DFT-PBEsol predicts that Ca₂VO₃ (Immm) (uniaxial [010] strain of -0.8%) has a total magnetic moment per atom of 0.00 Bohr magnetons per atom.
DFT-HSE06 gives CaInVF6 (P312) a total magnetic moment per atom of 0.22 Bohr magnetons per atom.
DFT-HSE06 predicts that Rb₄RuO₄ (C2/m) (under +2.25% shear between [100] and [010]) has a total magnetic moment per atom of 0.22 Bohr magnetons per atom.
HSE12s predicts that ZrVRu₂ (P4/mmm) has a total magnetic moment per atom of 0.32 Bohr magnetons per atom.
DFT-HSE06 predicts that CaFeOS (P2₁) (-1.2% (100) biaxial strain) has a total magnetic moment per atom of 0.00 Bohr magnetons per atom.
GAM gives WPtNi (P4/nmm) a total magnetic moment per atom of 0.28 Bohr magnetons per atom.
DFT-r2SCAN gives FeO (Cmc2₁) (at the lattice parameters of CoO) a total magnetic moment per atom of 0.00 Bohr magnetons per atom.
vdW-DF2 gives GdSF (P4/nmm) a total magnetic moment per atom of 2.33 Bohr magnetons per atom.
AM05 predicts that CaCrOTe (Pmn2₁) has a total magnetic moment per atom of 0.05 Bohr magnetons per atom.
BLYP predicts that CsCl-type NiMn (uniaxial [001] strain of +3%) has a total magnetic moment per atom of 2.19 Bohr magnetons per atom.
BEEF-vdW gives TiCoGe (P-62m) (+2.4% (0001) biaxial strain) a total magnetic moment per atom of 0.19 Bohr magnetons per atom.
DFT-PBEsol predicts that PrMnSi (P4/nmm) (at the lattice parameters of PrRhSi) has a total magnetic moment per atom of 1.15 Bohr magnetons per atom.
BEEF-vdW predicts that Fe2CoGe (P4/mmm) (-0.5% biaxial strain in the (100) plane) has a total magnetic moment per atom of 1.33 Bohr magnetons per atom. In experiments on unstrained Fe2CoGe (F-43m), the saturation moment per atom is 1.35 μB (polycrystal, 5 K, SQUID magnetometry at 5 T).
DFT (LDA) predicts that PtMnTe₄ (P2/m) (remark: not the ground state) has a total magnetic moment per atom of 0.34 Bohr magnetons per atom.
OFR2 predicts that MnSi₂ (Fm-3m) has a total magnetic moment per atom of 0.62 Bohr magnetons per atom.
DFT-r2SCAN predicts that CrTi₂SiC₄ (P3m1) has a total magnetic moment per atom of 0.25 Bohr magnetons per atom.
MS0 gives Co₂PdPt₅ (I4/mmm) (under uniaxial strain of +2.4% in the [001] direction, other dimensions fixed) a total magnetic moment per atom of 0.80 Bohr magnetons per atom.
DFT-PBEsol predicts that LiLu2RuO6 (P21/c) (-2.4% uniaxial strain along [010], other dimensions held) has a total magnetic moment per atom of 0.30 Bohr magnetons per atom.
DFT-r2SCAN gives MoNi₄ (R-3m) a total magnetic moment per atom of 0.49 Bohr magnetons per atom.
HSEsol gives MgMnSi (P4/nmm) (remark: not the ground state) a total magnetic moment per atom of 1.13 Bohr magnetons per atom.
PBEsol+SOC predicts that TiCo₂Sn (Fm-3m) (at the lattice parameters of HfCo₂Sn) has a total magnetic moment per atom of 0.50 Bohr magnetons per atom. Experimentally, unstrained TiCo2Sn (L2_1 Heusler, Fm-3m) has a saturation moment per atom of 0.5 μB.
DFT (LDA) predicts that SrMnRuP2 (I-4m2) (remark: not the ground state) has a total magnetic moment per atom of 0.02 Bohr magnetons per atom.
DFT-HSE06 predicts that NaFeO₃ (R-3c) (at the lattice parameters of NaRuO₃) (remark: doubtful: the cell isn't fully relaxed) has a total magnetic moment per atom of 0.00 Bohr magnetons per atom.
r2SCAN+SOC gives Gd₂Si₂O₇ (C2/m) a total magnetic moment per atom of 1.27 Bohr magnetons per atom.
DFT-HSE06 predicts that Fe5MoGe2 (P-4m2) has a total magnetic moment per atom of 1.80 Bohr magnetons per atom.
DFT (LDA) predicts that L12 Fe₃Ga has a total magnetic moment per atom of 1.66 Bohr magnetons per atom.
DFT (LDA) gives MnFe3 (Pm-3m) (remark: doubtful) a total magnetic moment per atom of 0.17 Bohr magnetons per atom.
DFT-PBEsol predicts that PrAuSn (P6₃mc) has a total magnetic moment per atom of 0.70 Bohr magnetons per atom.
DFT-r2SCAN gives Mo₂AlNi (Cmmm) a total magnetic moment per atom of 0.11 Bohr magnetons per atom.
WC gives MgNbCuNi (F-43m) (at the lattice parameters of MgNbIrNi) a total magnetic moment per atom of 0.00 Bohr magnetons per atom.
r2SCAN+D3(BJ) gives Ti₃Zn₂Cd (Cmmm) a total magnetic moment per atom of 0.48 Bohr magnetons per atom.
LAK gives FeCo₄Ni (P3m1) a total magnetic moment per atom of 1.80 Bohr magnetons per atom.